Calculated properties

Ru3Co5 in Pmm2 was studied in r2SCAN meta-GGA, where its cell volume per atom equals 11.9 Å^3/atom. Within HSE06 hybrid DFT, Ir2WV in Imma, #74 is found to have a cell volume per atom of 14.2 Å^3/atom. Hg2CdS3 in Cc, #9 was studied in r2SCAN meta-GGA, where its cell volume per atom equals 25.8 Å^3/atom. Measurements on TiO (Fm-3m) find a volume of 9.11 Å³/atom (diffraction). TiO in Fm-3m was studied in LAK, where its cell volume per atom equals 10.0 Å^3/atom. Ti3Ir2NiInAl2 in Amm2 was studied in DFT (PBEsol), where its cell volume per atom equals 15.1 Å^3/atom. TaWB in P4/mbm was studied in r2SCAN meta-GGA, where its cell volume per atom equals 12.9 Å^3/atom. When RhKRb2F6 (Fm-3m) is measured, the volume is 17.48 Å³/atom (diffraction). RhKRb2F6 in Fm-3m, #225 was studied in DFT (PBEsol), where its cell volume per atom equals 17.5 Å^3/atom. VCrFe10Pd4 in Cmmm was studied in PET-OMat-S (machine-learned potential) (remark: doubtful: it relaxed to a cell whose proportions differ from the given one's by over 8%), where its cell volume per atom equals 12.8 Å^3/atom. Within PET-OMAD-S (machine-learned potential), AlGaCu2Te4 in Fmm2, #42 is found to have a cell volume per atom of 27.0 Å^3/atom. Experimentally, Rb2SnI6 (Fm-3m) has a volume of 43.36 Å³/atom (diffraction). Within PBEsol+D3(BJ), Rb2SnI6 (rubidium hexaiodostannate) in P2_1/c, #14 (remark: doubtful: it relaxed to a cell whose proportions differ from the given one's by over 8%) is found to have a cell volume per atom of 38.0 Å^3/atom. Ta2RuCo2Ni3 in Amm2 was studied in DFT (PBEsol), where its cell volume per atom equals 12.2 Å^3/atom. Within r2SCAN meta-GGA, BiCoLa4Sb in Amm2, #38 is found to have a cell volume per atom of 30.4 Å^3/atom. Within DFT (PBEsol), Ti3Zr5Se8 in Cm, #8 is found to have a cell volume per atom of 18.8 Å^3/atom. Within r2SCAN meta-GGA, AlInTe2 in R3m, #160 is found to have a cell volume per atom of 28.7 Å^3/atom. LuOF (lutetium oxyfluoride) in R-3m, #166 was studied in HSE06 hybrid DFT, where its cell volume per atom equals 12.5 Å^3/atom. Ti5ZrHfSc in Amm2, #38 was studied in DFT (PBEsol), where its cell volume per atom equals 18.7 Å^3/atom. Within SevenNet-0+D3(BJ) (machine-learned potential), MgSrGe in Pnma, #62 is found to have a cell volume per atom of 25.1 Å^3/atom. ZnCd2PbSe4 in Cm, #8 was studied in HSE06 hybrid DFT, where its cell volume per atom equals 29.2 Å^3/atom. Ga4CoRh3 in P4/mmm, #123 was studied in PET-OMat-S (machine-learned potential), where its cell volume per atom equals 13.5 Å^3/atom. Ba4SSe3 in R-3m was studied in DFT (PBEsol), where its cell volume per atom equals 34.2 Å^3/atom. AuCs2As in Cmcm, #63 was studied in HSE06 hybrid DFT, where its cell volume per atom equals 37.7 Å^3/atom. Within DFT (PBEsol), Ni5Co in P-6m2, #187 is found to have a cell volume per atom of 10.4 Å^3/atom. Within r2SCAN meta-GGA, CoTa2Si2 in C2/m, #12 is found to have a cell volume per atom of 13.9 Å^3/atom. Ca4MgTe5 in Immm was studied in mBEEF, where its cell volume per atom equals 31.9 Å^3/atom. Within vdW-DF3-opt1, GaAl3N4 in I-42m, #121 is found to have a cell volume per atom of 10.8 Å^3/atom. Within r2SCAN meta-GGA, ZrTaW4 in P63mc is found to have a cell volume per atom of 17.9 Å^3/atom. Pb5SnTe6 in C2/m was studied in PET-OMat-S (machine-learned potential), where its cell volume per atom equals 35.1 Å^3/atom. Within DFT (PBEsol), Au3Y2Ca2 in R-3m, #166 is found to have a cell volume per atom of 25.4 Å^3/atom. Within DFT (PBEsol), Zn3Zr2Hf in P4/mmm, #123 is found to have a cell volume per atom of 17.7 Å^3/atom. Within DFT (PBEsol), Ge6TeS5 in Cm, #8 is found to have a cell volume per atom of 20.6 Å^3/atom. Ag2Sr2TeSBr2 in Imma, #74 was studied in r2SCAN meta-GGA, where its cell volume per atom equals 26.9 Å^3/atom. Pt2HfSi2 in I4/mmm, #139 was studied in PET-MAD-S 1.6 (machine-learned potential), where its cell volume per atom equals 15.9 Å^3/atom.